Compound  Space group  experiment  Method  Volume [Å³/atom]
Na$_2$TaSbO$_6$  P2$_1$/m, #11  -  r2SCAN meta-GGA  11.5
NbMoCN  P3m1, #156  -  r2SCAN meta-GGA  10.7
fergusonite lanthanum niobate  -  volume 13.95 Å³/atom (diffraction)  r2SCAN meta-GGA  14.0
YZrSCl$_2$  C2/m, #12  -  r2SCAN meta-GGA  23.8
Ba2BiSbAs  Imm2  -  r2SCAN+rVV10  34.0
LiSbSe$_2$  C2/c, #15  -  r2SCAN+rVV10  23.5
Zr$_2$HIBr$_5$  Cm, #8  -  optB86b-vdW  28.1
TaB$_2$Se$_4$  P3m1, #156  -  r2SCAN meta-GGA  19.6
lithium thallium chloride Li$_3$TlCl$_6$  C2/m, #12  -  r2SCAN+rVV10  21.2
titanium gold boride Ti$_2$AuB$_3$  P$\bar{3}$m1, #164  -  r2SCAN meta-GGA  10.8
YMgSn  I4/mmm  -  r2SCAN meta-GGA  25.6
CeRuGeSi  Cmcm, #63  -  r2SCAN meta-GGA  19.1